Calculated properties

B3LYP run on β-HgS [F-43m] finished: heat of formation = -0.11 eV/atom [expt.: formation enthalpy = -54 kJ/mol (β, cubic)]
HSE06 run on ordered Sr0.75Ca0.25O [Cmmm] finished: calculated minimum vertical gap between the valence and conduction bands = 4.84 eV
Boltzmann equation in r2SCAN run on pyrochlore Pt2In2O7 finished: wave-like tunneling fraction of the lattice thermal conductivity at 300 K from the Boltzmann transport equation with r2SCAN = 2.63 %, ratio of κ_L in the most conductive direction to that in the least conductive at 300 K (Boltzmann transport, r²SCAN) = 1.00, lattice contribution to the thermal conductivity along the least conducting axis at 300 K, calculated by solving the BTE with the r²SCAN functional = 15.87 W/(m·K), mean relative phonon linewidth at 300 K (BTE, r2SCAN) = 1.20 %, mean phonon thermal conductivity at 300 K calculated with the r2SCAN functional = 15.9 W/(m·K)
HSE06 run on Ga4GeSb2Se [I-42m] finished: n-type Fermi surface complexity factor N_v*K* from HSE06 = 1.1, effective mass m* of electrons along the axis of smallest mass from the HSE06 hybrid functional = 0.10 mₑ, effective mass m* of electrons along the axis of largest mass from the HSE06 hybrid functional = 0.10 mₑ, smallest HSE06 direct gap between the first and second conduction bands near the band edge = 0.97 eV, assured n-type complexity factor calculated with the HSE06 hybrid functional = 0.8, assured electron DOS mass m_de calculated with the HSE06 hybrid functional = 0.05 mₑ
PBEsol run on Ga4BiSb3 [P-43m] finished: V/N = 29.3 A^3/atom
r2SCAN run on Gd4Ga2O9 [P21/c] finished: Λ_50 at 300 K (phonon BTE, r2SCAN) = 54.2 nm, 4ph scattering rate Γ_4ph normalised by the total rate for heat-carrying modes at 300 K (BTE with r2SCAN force constants) = 7.3 %
derived from AMSET without the carriers' screening of phonons (r2SCAN's bands fitted to HSE06's, with spin-orbit coupling), and from the phonons' Boltzmann equation (r2SCAN+rVV10) run on chalcopyrite MgSnAs2 [I-42d] finished: peak n-type ZT at 300 K with the calculated lattice thermal conductivity = 0.0138
r2SCAN+rVV10 run on Ge2Te3(11-26) [R-3m] finished: work function φ = 4.92 eV
Boltzmann equation in r2SCAN+U run on Cu2VO3(AsO4) [Cc], temperature: 300 (remark: without scattering by spins) finished: Tr(κ_ph)/3 at 300 K from the phonon Boltzmann equation at the r2SCAN+U level = 1.14 W/(m·K), smallest principal value of the r2SCAN+U lattice thermal conductivity tensor at 300 K = 0.67 W/(m·K), r2SCAN+U anisotropy ratio (max/min) of the lattice thermal conductivity at 300 K = 2.15
r2SCAN run on Cu2CdSiSeS3 [Cm] finished: crystal density = 4.64 g/cc, signed distance to the hull of all other phases (positive above) = 14 meV/atom, E_coh per atom = 3.70 eV/atom
r2SCAN+DMFT at 600 K with J = 0.7 eV and a fixed double counting, paramagnetic, with an assumed rate for phonons run on Heusler Co2FeGa, j: 0.7, double counting: fixed, bands: r2scan, kelvin: 600 finished: DMFT-calculated dc resistivity in the PM phase at 600 K = 183 μΩ·cm, DMFT thermopower in the paramagnetic state at 600 K = -23 uV/K
an independent-particle absorption spectrum (r2SCAN, shifted to HSE06's gap) run on CsRe3O6F10 [P-1] finished: calculated optical absorption edge minus bandgap = 0.29 eV, Δn at 589 nm = 0.196, index of refraction at 589 nm = 1.74
r2SCAN+rVV10 run on AgZn2InS4 [I-4] finished: crystal density = 4.63 g/cc, signed distance to the hull of all other phases (positive above) = 11 meV/atom, E_coh per atom = 3.44 eV/atom
r2SCAN+rVV10 run on ScSbSe2 [R-3m] finished: heat of formation = -1.12 eV/atom
r2SCAN+rVV10 run on Nb4SiC3 MAX phase(10-10) finished: γ_surf = 2.32 J m-2
r2SCAN+rVV10 run on SrPtSi [P213] finished: net spin moment = 0.00 μ_B/atom
LDA run on Sr3Ag4Ga4 [Immm] finished: crystal density = 6.57 g/cc, signed distance to the hull of all other phases (positive above) = 22 meV/atom, DOS(E_F) = 0.55 per eV per atom
r2SCAN run on Ti2Si [I4/mcm] finished: crystal density = 4.44 g/cc, signed distance to the hull of all other phases (positive above) = -1 meV/atom, E_coh per atom = 5.38 eV/atom, DOS(E_F) = 0.43 per eV per atom
r2SCAN run on RaMg2(AsO4)2 [R-3] finished: optical dielectric constant calculated with r2SCAN = 2.96
HSE06 with independent particles, at long wavelengths run on Ca2TmTaO6 [Imm2] finished: zero-frequency IPA birefringence from the HSE06 band structure = 0.009, zero-frequency refractive index n(0) from HSE06 bands in the IPA = 1.88
r2SCAN run on InSnSb [P3m1] finished: energy width of the hyperbolic regime = 0.00 eV, C* = 4, lightness index L* = 70.2, a* value = 4, yellowness (b*) = -1, solar-weighted absorptance of a planar surface = 57 %
r2SCAN run on Ni15Zn4Sb [P4/mmm] finished: K_0 = 192 GPa
derived from displacements and Berry phases for the dielectric response (r2SCAN) run on Sr3VO6 [Cmc2_1] finished: average polar-mode frequency ⟨ω⟩ = 151 cm-1
r2SCAN run on BiTiRuO6 [P312], (11-22) surface finished: γ_surf = 0.73 J m-2
HSE06 run on T2-MgAl2C2 [P-3m1] finished: V/N = 11.3 A^3/atom [expt.: volume = 11.49 Å³/atom (298 K, diffraction)]
HSE06 run on Ni2GeO4 [Fd-3m] finished: cutoff MFP giving half of the total lattice thermal conductivity at 300 K by the BTE with the HSE06 hybrid functional = 188.6 nm, 4-phonon scattering normalised by total scattering for heat-transporting modes at 300 K (phonon Boltzmann equation, HSE06 hybrid DFT) = 3.4 %
HSE06 run on Ca2Ge7O16 [P-4b2] finished: V/N = 12.1 A^3/atom [expt.: volume = 11.92 Å³/atom (295 K, diffraction)]
r2SCAN+rVV10 run on delta-Pd2Al3(01-11) finished: γ_surf = 1.58 J m-2
r2SCAN run on Sr2SiS4 [P2_1] finished: heat of formation = -1.82 eV/atom
r2SCAN+rVV10 run on BiIn2Te3(105) [Immm] finished: work function φ = 4.36 eV
r2SCAN+rVV10 run on Ba3ThS7(010) [Imm2] finished: γ_surf = 0.55 J m-2
r2SCAN run on Y2NiZnSi2 [Pmm2] finished: V/N = 18.9 A^3/atom